Calculated properties

CaCdF₄ (P4/mmm)
functional: PBEsol
isotropic shear modulus μ (Hill approximation): 35.90 GPa
Young's modulus (Voigt–Reuss–Hill average): 95.95 GPa
frequency of the highest optical mode at Γ in the computed cell: 393.5 cm⁻¹
excess enthalpy over a mechanical mixture of Fm3̄m CaF₂ and Fm3̄m CdF₂: 2.369 meV/atom
isotropic Poisson ratio (VRH): 0.337
longitudinal acoustic velocity (polycrystalline average): 5.520 km s⁻¹

LaNiBi₂ (P4/nmm)
functional: PBEsol
density of states N(E) averaged over approximately E_F ± 0.2 eV: 0.694 states/eV per atom

ZrIn₂Ga (I4/mmm), at 0.5 GPa
functional: HSE06
computed band gap: 0.00 eV

Pb₂SnSTe₂ (P3m1), +1.6% biaxial strain in the (0001) plane, other dimensions held
functional: PBEsol
remark: without LO-TO splitting
highest phonon wavenumber at q = 0 (without LO–TO splitting): 168 cm⁻¹

BaAuSi (P6₃/mmc)
functional: vdW-DF3-opt2
cell volume per atom: 26.9 Å³/atom

BaSr3Te4 (Pm-3m)
functional: r2SCAN
lattice parameter a: 6.811 Å
ρ: 4.786 g/cm3
avg. NN distance r_NN: 3.405 Å

MgCdZnS₃ (Imm2)
functional: PBEsol
ε_s: 8.4

W2MoGeC4 (P3m1)
functional: HSE06
cell volume per atom: 12.4 Å³/atom

LuAgO (P4/nmm)
functional: PBEsol+U
density of states N(E) averaged over approximately E_F ± 0.2 eV: 0.178 states/eV per atom

CdBeSSe (P3m1)
functional: PET-MAD-S 1.6 (machine-learned potential)
lowest zone-centre optic mode frequency (negative when imaginary): 28.21 cm⁻¹

SrIn2O4 (Pnma)
functional: PBEsol
E_form: -2.05 eV atom⁻¹

Mg4RhAg (P4/mmm), at 4.5 GPa
functional: PBEsol
remark: without LO-TO splitting
highest phonon wavenumber at q = 0 (without LO–TO splitting): 360 cm⁻¹

ScPd₂Zn (P4/mmm)
functional: rVV10
E_form: -0.70 eV atom⁻¹

hexagonal MoP
functional: OFR2
computed band gap: 0.00 eV
observed: band gap = 0 eV (a metal, no gap)

zinc-blende GaN, +2.25% uniaxial strain along [111]
functional: GFN1-xTB (tight binding)
cell volume per atom: 13.1 Å³/atom
observed: unstrained GaN (P63mc): volume = 11.52 Å³/atom (diffraction)

Si3C (Imm2), -4.5% biaxial strain in the (001) plane
functional: HSE06
cell volume per atom: 13.9 Å³/atom

Ca₂Ge₂TeSe₃ (Pm)
functional: HSE06
remark: doubtful: it includes the strain energy of another functional's geometry
excess enthalpy over a mechanical mixture of R3̄m CaGeTe₂ and R3̄m CaGeSe₂: 13.07 meV/atom

Li₂PbF₆ (P3̄1m)
functional: vdW-DF2
electron effective mass m*: 0.85 m₀

Ti₃Cr₂ (R3̄m)
functional: BEEF-vdW
stiffness matrix element C33: 253.2 GPa
stiffness matrix element C44: 64.16 GPa
isotropic Poisson ratio (VRH): 0.315
longitudinal acoustic velocity (polycrystalline average): 6.462 km s⁻¹
shear sound speed (polycrystalline): 3.361 km s⁻¹
Θ_D (elastic): 457.4 K

CdS (R3m)
functional: HSE06
remark: doubtful: it includes the strain energy of another functional's geometry
E_form: -0.79 eV atom⁻¹
observed: CdS (hexagonal, P63mc): formation enthalpy = -161.9 kJ/mol

In₂Ga₅Sb₄As₃ (Cm)
functional: PBEsol
remark: without LO-TO splitting
highest phonon wavenumber at q = 0 (without LO–TO splitting): 243 cm⁻¹

YInGe₂O₇ (C2), +2% biaxial strain in the (001) plane
functional: HISS
computed band gap: 5.59 eV

La₃ScS (Pm3̄m)
functional: r2SCAN-L
cell volume per atom: 34.4 Å³/atom

ordered HfSi₀.₇₅Ge₀.₂₅ (Pmm2)
functional: PBEsol
bulk elastic modulus: 120 GPa

SbN₉ (R3̄), at 4 GPa
functional: PET-OMat-S+D3(BJ) (machine-learned potential)
cell volume per atom: 12.6 Å³/atom

In₄NSb₃ (Pmm2)
functional: GAM
E_form: 0.21 eV atom⁻¹

CdAt₂ (R3̄m), at 2 GPa
functional: rVV10
computed direct gap E_g,dir: 1.115 eV

Rb₂LiIrCl₆ (I4/m)
functional: PET-MAD-S 1.6 (machine-learned potential)
remark: doubtful; without LO-TO splitting
highest phonon wavenumber at q = 0 (without LO–TO splitting): 340 cm⁻¹

NaLi₂AcP₂ (P3̄m1)
functional: LDA
cell volume per atom: 19.2 Å³/atom

K2FeGeTe4 (I-42m)
functional: r2SCAN
lattice parameter a: 8.593 Å
unit-cell edge length c: 7.121 Å
ρ: 4.529 g/cm3
avg. NN distance r_NN: 2.870 Å
shortest center-to-vertex distance in the Ge coordination polyhedron: 2.653 Å
largest Ge–ligand distance in the first coordination shell: 2.653 Å

AgZn₂Ga (R3m), +1.12% shear strain between [1-100] and [11-20]
functional: PET-MAD-S 1.6 (machine-learned potential)
lowest zone-centre optic mode frequency (negative when imaginary): 54.87 cm⁻¹

Ti₂CSi (Imm2)
functional: HSE06
cell volume per atom: 12.1 Å³/atom